Calculated properties

When In2GaAlSb4 (R3m) is calculated with DFT (PBE) (remark: doubtful), the Hill-averaged shear modulus GH is 20.29 GPa, the polycrystalline Young's modulus (Hill) is 52.22 GPa, the c11 is 69.84 GPa, the c12 is 30.96 GPa, the c13 is 21.39 GPa and the c33 is 81.06 GPa.
We ran DFT (r2SCAN) on orthorhombic disilver selenide (Ag₂Se) (No. 19) (remark: doubtful: it includes the strain energy of another functional's geometry) and found that its E_f is -0.13 eV per atom. Experiment gives it a formation enthalpy of -38 kJ/mol (298 K).
When the (001) face of orthorhombic strontium zirconium trioxide (No. 62) (film 11.5 angstroms in thickness) is calculated with DFT (r2SCAN), the calculated band gap is 4.25 eV.
We ran DFT (PBE) on neutral interstitial B (Bᵢ) in cubic nickel monohydride (NiH) (No. 225) (supercell of 32 atoms) and found that its density of states N(E) averaged over approximately EF ± 0.4 eV is 0.362 states/eV per atom.
When a neutral Ga vacancy (next to 3 P and 1 Sb) in Ga3PAsSb (P3m1) (24-atom cell) is calculated with DFT (PBEsol), the average displacement of first-nearest-neighbor atoms away from the defect site is -0.504 Å and the largest displacement magnitude among host-lattice atoms is 2.075 Å.
We ran DFT (LDA) on trigonal Hf₂PbSrSi₆O₁₈ (No. 149) and found that its electron effective mass m* is 1.55 m_e.
We ran DFT (PBE) on rock-salt indium mononitride (No. 225) and found that its cell volume per atom is 13.0 Å^3/atom. In experiments on InN (P63mc), the volume is 15.39 Å³/atom (diffraction).
When a 2D sheet of CdI2-type hafnium(IV) selenide (3L) is calculated with rVV10, the calculated lowest direct bandgap is 1.412 eV. Measurements on bulk HfSe2 (1T, P-3m1) find a smallest direct gap of 2.02 eV (reflectivity).
We ran DFT (PBE) on the (11-20) face of trigonal Al₂EuSi₂ (No. 164) (film 6.3 angstroms in thickness) and found that its E_vac − EF is 3.90 eV.
When the (110) face of tetragonal ordered Hf₀.₅Zr₀.₅O₂ (No. 88) (film 3.6 angstroms in thickness) is calculated with PET-MAD-S 1.6 (machine-learned potential), the surface energy γ is 1.10 J/m2.
When the (110) face of zinc-blende mercury(II) selenide (No. 216) (film 13.0 angstroms in thickness) is calculated with PET-OMAD-S (machine-learned potential), the surface energy γ is 0.17 J/m2.
We ran DFT (LDA) on monoclinic Al₈Co₃ (No. 12) and found that its cell parameter a is 8.320 Å, its lattice constant b is 3.624 Å and its c-axis lattice parameter is 9.672 Å.
We ran DFT (PBE) on Pb substituting for Sn in A15 V3Sn (Pm-3n) (25% Pb) (remark: doubtful) and found that its density of states N(E) averaged over approximately EF ± 0.4 eV is 1.207 states/eV per atom.
We ran PET-MAD-S 1.6 (machine-learned potential) on the (11-20) face of trigonal AlGa₂P₃ (No. 156) (film 3.9 angstroms in thickness) and found that its surface energy γ is 0.75 J/m2.
When MgZnF4 (Cmmm) is calculated with PBE0@PBE, the calculated lowest direct bandgap is 8.255 eV.
We ran revPBE on the (11-20) face of rhombohedral CdPbSeTe (No. 160) (film 8.7 angstroms in thickness) (remark: doubtful: it includes the strain energy of another functional's geometry) and found that its surface energy γ is 0.01 J/m2.